crystal, space group, case, lab value, theory, remark, result
A15 V3Au, Pm-3n, -, -, r²SCAN, -, density of states within about 0.2 eV of the Fermi level 1.590 states/eV per atom
N3 Ti2 Zr1, "I4/mmm, tetragonal", -, -, GGA-PBE, -, density of states within about 0.2 eV of the Fermi level 0.395 states/eV per atom
WVS4, P-6m2, -, -, LDA (VWN), -, density of states within about 0.2 eV of the Fermi level 0.501 states/eV per atom; spin polarisation near the Fermi level -10.44 %; largest spin moment on one atom 0.226 μB
Bi1 Fe2 La1 O6, "P4/mmm, tetragonal", -, "Bi1 Fe2 La1 O6 (orthorhombic perovskite, Pnma): band gap 2.17 eV (ceramic, UV-Vis-NIR diffuse reflectance)", WC, -, calculated band gap 0.00 eV
Pt7 Sb1, "Fm-3m, cubic", -, -, GGA-PBEsol, -, calculated band gap 0.00 eV
O9 Se1 Te2, "P-3m1, trigonal", -, -, LAK, doubtful, density of states within about 0.4 eV of the Fermi level 0.301 states/eV per atom
CuGaO2 (copper gallium oxide), "Cmc2_1, orthorhombic", -, -, r²SCAN+rVV10, doubtful, density of states within about 0.2 eV of the Fermi level 0.100 states/eV per atom
zinc-blende ZnS, "F-43m, cubic", [111] axis strained uniaxially by -2%, "unstrained ZnS (β, F-43m): band gap 3.6 eV (0 K)", PW91, -, calculated smallest direct gap 2.099 eV
V2O5 (vanadium pentoxide), "I4/mmm, tetragonal", -, -, GGA-PBE, -, density of states within about 0.2 eV of the Fermi level 0.305 states/eV per atom
ordered Na0.5Li0.5NbSe3, "R32, rhombohedral", at 3 GPa, -, GGA-PBE, -, change in volume -4.642 %
Co3Ni2Si10, Immm, -, -, MACE-MPA-0 (machine-learned potential), -, bulk modulus 188 GPa
C2 Hf1 Ta1, "P4/mmm, tetragonal", -, -, GGA-PBEsol, -, density of states within about 0.2 eV of the Fermi level 0.268 states/eV per atom; mean Fermi velocity 8.022 10⁵ m/s
O6 Si2 Sn1, "C2, monoclinic", -, -, HSE06@PBE, -, calculated band gap 5.28 eV
BaCdBiF, P4/nmm, -1% uniaxial strain along [001], -, r²SCAN, -, volume 26.8 Å³/atom
cubic aluminum nitride, "F-43m, cubic", [001] axis strained uniaxially by -2%, "unstrained AlN (zinc blende, F-43m): band gap 5.34 eV (indirect)", GW (G0W0 from PBE), -, calculated band gap 4.48 eV
cubic perovskite SrNbO3, "Pm-3m, cubic", -, -, GGA-PBEsol, -, bulk modulus 190 GPa